DFT results

compound  space group  system  observed  theory  remark  result
SrSnS2F (1 0 0) surface  P4/nmm  5.8 Å thick  -  DFT (r2SCAN)  -  avg. NN distance r_NN 2.431 Å; vertical distance between the film's topmost and bottommost nuclei 4.491 Å; minimum atomic pair distance r_min 2.324 Å
CrCo3 (1 1 1) surface  Pm-3m  8.0 Å thick  -  PET-OMat-S (machine-learned potential)  -  surface energy σ 2.5 J/m²
MgIrP  P21/c  -  -  DFT (r2SCAN)  -  a-axis length 5.339 Å; cell parameter along the b axis 5.172 Å; c lattice constant 7.510 Å
Zr3TiO8  Cm  -  -  DFT (r2SCAN)  -  formation enthalpy -3.6 eV/atom
Ta2Si  I4/mcm  W substituting for Si, 1 out of 8  -  AM05  -  density of states N(E) averaged over approximately E_F ± 0.4 eV 0.698 states/eV per atom
Cs2CeI6 (1 1 1) surface  Fm-3m  6.8 Å thick  -  DFT-PBEsol  -  electron affinity (EA) 4.9 eV
RhPtGe2 (0 1 0) surface  Pmn21  11.1 Å thick  -  rev-vdW-DF2  -  work function Φ 4.9 eV
CoNiGe  P-62m  (10-10) surface, 5.7 Å film  -  DFT (r2SCAN)  -  avg. NN distance r_NN 2.394 Å; vertical distance between the film's topmost and bottommost nuclei 4.060 Å; minimum atomic pair distance r_min 2.385 Å
Zr3InC  Pm-3m  neutral In vacancy, 40-atom cell, from the pure elements  -  DFT (LDA)  doubtful: it includes the strain energy of another functional's geometry  defect formation enthalpy ΔH_f 4.3 eV
La3Cr2N6  I4/mmm  (101) surface, 3.7 Å film  -  DFT-PBEsol  doubtful  net magnetization 0.3 μ_B/atom
InSbSTe2  Pm  two-dimensional (2D) nanosheet, 2 ML  -  DFT (LDA)  doubtful  electron affinity (EA) 5.4 eV
MgScGa  P31m  neutral Mg vacancy, 27-atom cell  -  hybrid DFT (HSE06)  -  density of states N(E) averaged over approximately E_F ± 0.4 eV 0.343 states/eV per atom
Sc2IrCu  Fm-3m  Zr substituting for Sc, 1 out of 16  -  DFT-PBEsol  -  density of states N(E) averaged over approximately E_F ± 0.4 eV 0.610 states/eV per atom
Au6Cu5  Immm  (001) surface, 17.8 Å film  -  DFT-PBEsol  -  work function Φ 5.0 eV
NiAu2Sn4  C2/m  -  -  DFT (r2SCAN)  -  a-axis length 7.601 Å; cell parameter along the b axis 4.365 Å; c lattice constant 9.623 Å; density ρ 10.01 g/cm3; avg. NN distance r_NN 2.675 Å; average nearest-neighbor distance around Ni (CN = 8) 2.688 Å
Sc8SiAs3Te4  R-3m  Cl substituting for Te (site 1 of 2), 1 out of 8  -  r2SCAN+SOC  -  density of states N(E) averaged over approximately E_F ± 0.4 eV 0.433 states/eV per atom
Pb2SeTe  Pmm2  neutral Se vacancy, 32-atom cell, from the pure elements  -  hybrid DFT (HSE06)  doubtful: it includes the strain energy of another functional's geometry  defect formation enthalpy ΔH_f 2.3 eV
Ta5Mo (1 0 0) surface  C2/m  19.6 Å thick  -  DFT (r2SCAN)  -  avg. NN distance r_NN 2.757 Å; vertical distance between the film's topmost and bottommost nuclei 17.68 Å; minimum atomic pair distance r_min 2.669 Å
Mg2CdZnSe4 (11-20) surface  P3m1  8.3 Å thick  -  DFT (r2SCAN)  -  surface energy σ 0.4 J/m²
Ag2HgSiSe3Te  Cm  -  -  PET-OMAD-S (machine-learned potential)  -  cell volume per atom 26 Å³/atom
Li6TaNbO8  P-1  -  -  RPA@r2SCAN  doubtful: it includes the strain energy of another functional's geometry  alloy formation enthalpy from the C2/m parent compounds Li3TaO4 and Li3NbO4 0.121 meV atom⁻¹
RuRhAl2 (1 1 0) surface  Fm-3m  4.2 Å thick  -  hybrid DFT (HSE06)  -  work function Φ 4.7 eV
LaNiO6At  P312  neutral H interstitial, 27-atom simulation cell  -  hybrid DFT (HSE06)  doubtful  calculated widest band gap in the vicinity of the Fermi level 0.961 eV
M-GdTaO4 (1 1 0) surface  -  9.6 Å thick  -  N12  -  net magnetization 1.2 μ_B/atom
Mg3N2  P63/mmc  C substituting for N (5-fold site), 1 in 28  undoped Mg3N2 (Ia-3): band gap = 2.8 eV  hybrid DFT (HSE06)  doubtful  calculated widest band gap in the vicinity of the Fermi level 1.147 eV
ScCr6Ge6 (10-11) surface  P6/mmm  7.6 Å thick  -  DFT (r2SCAN)  doubtful: the cells may be in different spin or electronic states, so their differences needn't come from the stated change  avg. NN distance r_NN 2.504 Å; vertical distance between the film's topmost and bottommost nuclei 6.773 Å; minimum atomic pair distance r_min 2.448 Å
C11b Cr2Al  -  -  -  hybrid DFT (HSE06)  -  density of states N(E) averaged over approximately E_F ± 0.4 eV 0.468 states/eV per atom
YbCeSe3 (1 0 0) surface  Cmcm  6.0 Å thick  -  BEEF-vdW  4f levels left out  electron affinity (EA) 5.3 eV
Li4SrAs2  R-3m  -  -  hybrid DFT (HSE06)  -  calculated E_g 1.5 eV
Hf3Ti2In  Cmmm  -  -  PET-OMAD-S (machine-learned potential)  -  cell volume per atom 20 Å³/atom
Ca2Mg2Cu (11-20) surface  R-3m  7.8 Å thick  -  hybrid DFT (HSE06)  -  density of states N(E) averaged over approximately E_F ± 0.2 eV 0.689 states/eV per atom
ScGeO  -  thin (100)-oriented layer, around 7 Å in thickness, indices relative to the ordered structure's axes, outermost Sc exchanged for Lu  -  DFT-PBEsol  -  avg. NN distance r_NN 2.226 Å; geometric thickness (center to center of the outermost atoms) 5.785 Å; distance from a substituted site to the nearest host atom in the film 2.097 Å